According to DFT-PBE, trigonal CrNiTe₂ [P3̄m1] (+3% strain along the [112̄0] axis, no transverse cell relaxation) has a net magnetic moment of 0.68 μB/atom.

According to MACE-MPA-0 (machine-learned potential), trigonal TaHfC [P3m1] has a volume of 15.0 Å³/atom.

According to r2SCAN+rVV10, tetragonal AgO [P4₂/mmc] has a calculated band gap of 0.00 eV. As measured, AgO (P21/c) has a band gap of 1.1 eV (upper end of a quoted experimental range).

At the r2SCAN+rVV10 level, monoclinic W₂MoReTe₈ [Pm] shows a density of states within about 0.4 eV of the Fermi level of 0.319 states/eV per atom.

At the DFT-PBE level, orthorhombic Mn₂FeNi₅ [Pmmm] shows a net magnetic moment of 1.34 μB/atom.

At the DFT-PBEsol level, rhombohedral Li₂SnMoO₆ [R3] shows a volume of 11.2 Å³/atom.

According to DFT-PBE, orthorhombic Mn₂CoNi [Pmmm] (P = 8 GPa) has a density of states within about 0.4 eV of the Fermi level of 1.248 states/eV per atom and a largest spin moment on one atom of 2.236 μB.

According to DFT-PBEsol, orthorhombic Si₂GeSn [Pmm2] (biaxial ε∥ = -0.8%, (001) plane) has a calculated band gap of 0.00 eV.

According to MACE-MPA-0+D3(BJ) (machine-learned potential), rhombohedral LuGa₂AlS₆ [R3] (biaxial ε∥ = +4.5%, (0001) plane) has an energy relative to the unstrained cell of 38.70 meV/atom and a mean in-plane stress, positive in tension of 6.857 GPa.

According to WC, orthorhombic Pd₅CoGe₃ [Amm2] has a volume of 14.5 Å³/atom.

At the MACE-MPA-0 (machine-learned potential) level, tetragonal Cd₄HgS₅ [I4̄] shows an elastic constant C44 of 23.73 GPa.

According to PBE0@PBE, orthorhombic K₂Zn₃P₂Cl₂ [Ima2] has a calculated band gap of 3.72 eV.

According to HSEsol, a sheet of NiO8I2 has a largest spin moment on one atom of 1.674 μB.

At the DFT-PBEsol level, PdNi3Si4 [Pm] (+2.4% uniaxial strain along [001]) shows a lattice constant a of 5.248 Å, a lattice constant b of 3.301 Å, a lattice constant c of 5.830 Å, a density of 6.492 g/cm³, a mean distance to the nearest neighbour of 2.305 Å and a shortest distance from Pd to its first shell of neighbours of 2.363 Å.

At the DFT-PBE level, trigonal MgZnO₂ [P3m1] (-1.5% strain applied along the [11̄00] axis) shows a lattice constant a of 3.268 Å, a lattice constant c of 5.231 Å, a density of 4.133 g/cm³, a mean distance to the nearest neighbour of 1.991 Å, a shortest distance from Zn to its first shell of neighbours of 2.005 Å and a longest distance from Zn to its first shell of neighbours of 2.007 Å.

According to DFT-PBE, Ruddlesden-Popper Sr₂HfO₄ [I4/mmm] (-1% strain applied along the [100] axis) has a calculated smallest direct gap of 3.888 eV.

At the DFT-PBE level, PbSnTi2O6 [P4/mmm] shows a volume of 12.4 Å³/atom.

According to DFT (LDA), trigonal Cu₂ZnSnO₄ [P3̄m1] (biaxial ε∥ = +2.25%, (0001) plane) has a net magnetic moment of 0.00 μB/atom.

According to DFT-PBE, monoclinic In₃Cu₅O₄ [Pm] has a density of states within about 0.4 eV of the Fermi level of 0.116 states/eV per atom.

According to PBE+D3(BJ), rhombohedral Tl₂Ga₂Se₃Te [R3m] has a formation energy of -0.25 eV/atom.

At the DFT-PBEsol level, hexagonal Mg₃Ir [P6₃/mmc] (biaxial ε∥ = +1.5%, (0001) plane) shows a strain normal to the (0001) plane of -0.578 %.

At the DFT (LDA) level, monoclinic HfNbW₂O₈ [C2/m] shows a density of states within about 0.4 eV of the Fermi level of 0.536 states/eV per atom.

According to DFT-PBE, orthorhombic FeAsO₄ [Cmcm] has a volume of 12.3 Å³/atom. Measurements on FeAsO4 (P21/c) find a volume of 12.36 Å³/atom (diffraction).

According to SevenNet-l3i5 (machine-learned potential), tetragonal CsLaIrO₄ [I4mm] has a bulk modulus of 112 GPa.